Computed values

We ran r2SCAN on the (100) surface of B2 PdBe in Pm-3m (ending in half a plane of Be over Pd) and found that its surface energy per unit area is 1.86 J/m2.

We ran r2SCAN on the (1 0 0) face of Mn3Au11 intermetallic in C2/m (terminated by 2 Au over 2 Au and MnAu) and found that its perpendicular relaxation of the outermost gold atoms away from the slab's central plane is -0.21 Å.

We ran r2SCAN on the Al-Si pair (AlGa–SiGa) in β-Ga2O3 in C2/m and found that its lowest energy found at a separation of 4.47 Å relative to the nearest-neighbor pair (charge state +1) is 0.00 eV.

When the (001) surface of MnCo6Al5 in Cmmm (ending in half a plane of Al over 3 Co) is calculated with r2SCAN, the vacuum work function is 3.82 eV.

When a self-localized electron in Al3 Cu1 P2 Se2 in P-4m2 is calculated with r2SCAN (remark: no self-trapped carrier was found), the EST is 0.00 eV.

When the (0001) surface of TmPtP in P-6m2 (ending in half a plane of Tm over PtP) is calculated with r2SCAN, the average surface stress (fxx + fyy)/2 (positive in tension) is -0.9 N/m.

We ran RPA+ on HSE06's orbitals on As hopping between interstitial positions in O2 Si1 (α-quartz, q=+1) (remark: This record's closed shell isn't the defect's lowest state; In HSE06 the form with 2 unpaired electrons is 0.06 eV lower, and its own barrier is 0.20 eV; The lowest form's or the saddle's largest moves, in the smaller cell and then in HSE06, add up to over 0.8 Å, so HSE06's value is less sure; r2SCAN's value in the smaller cell, where this and the later corrections are taken, differs from the larger cell's by 0.29 eV; In earlier runs, with structures that HSE06 relaxed itself, its barrier was 0.55 eV, so r2SCAN's may not suit this or the later methods; this method missed its lab check) and found that its migration barrier along [0 0 1] is 0.35 eV.

When the C-F pair (CS–FS) in 2H-MoS2 in P6_3/mmc is calculated with HSE06, the acceptor level (0/-) above Ev is 0.41 eV, the acceptor level (0/-) below Ec is 1.03 eV, the double acceptor level (-/2-) above Ev is 1.38 eV and the double acceptor level (-/2-) below Ec is 0.06 eV.

When Mo1 O7 Te1 Zn2 in P2_1 is calculated with r2SCAN, the shortest Mo–O distance is 1.76 Å, the shortest Te–O distance is 1.89 Å and the shortest Zn–O distance is 1.93 Å.

When the (1 0 1) face of Ba2Si (barium silicide) in Pnma (terminated by BaSi over Ba, from the bulk band edges) is calculated with HSE06, the E_vac − E_CBM is 2.04 eV.

We ran r2SCAN+rVV10 on HgTe (mercury telluride) in P3_221 and found that its mean atomic volume is 30.8 Å^3/atom. Measurements on HgTe (F-43m) find a volume of 33.70 Å³/atom (diffraction).

We ran r2SCAN on a random substitutional alloy of V0.233W0.767B in Cmcm and found that its ΔEf is -0.52 eV/atom.